{"compound": "rocksalt zirconium nitride", "space_group": "#225", "system": "+3% biaxial strain in the (110) plane", "experiment": "unstrained ZrN (Fm-3m): volume = 11.99 Å³/atom (diffraction)", "method": "r2SCAN", "mean atomic volume [A^3/atom]": 13}
{"compound": "Mo5CrN6", "space_group": "#12", "method": "SevenNet-0 (machine-learned potential)", "ΔE_f [eV per atom]": -0.5}